According to B3PW91, Au1 Co1 S2 (space group P63/mmc, No. 194) has a calculated minimum direct band gap of 2.593 eV.
According to vdW-DF, yttrium oxyiodide (YOI) (space group R-3m, No. 166) (-1.2% biaxial strain in the (0001) plane) has a calculated minimum direct band gap of 2.705 eV.
At the HSE06+D3 level, C2H8CdI2N4S2 (space group P21/c, No. 14) shows a calculated minimum direct band gap of 4.416 eV. When it is measured, the optical gap is 3.83 eV (ultraviolet cut-off of the transmission spectrum).
At the DFT-PBEsol level, Ge5 Si3 (space group R3m, No. 160) (+3% biaxial strain in the (0001) plane) (remark: doubtful: the gap is so narrow that the bands may be crossed or inverted) shows a calculated minimum direct band gap of 0.131 eV.
At the HSE03+SOC level, ZnSnGePAs (space group P1) (-1% biaxial strain in the (001) plane) shows a calculated minimum direct band gap of 0.526 eV.
According to DFT (LDA), C10H8BCl2N2 (space group P-1, No. 2) has a calculated minimum direct band gap of 0.200 eV.
According to TASK, Rb2Al2BiAsH2 (space group Pm) has a calculated minimum direct band gap of 2.574 eV.
At the DFT-HSE06 level, Ag2 Ba1 Se2 Si1 Te2 (space group Fmm2, No. 42) shows a calculated minimum direct band gap of 1.466 eV.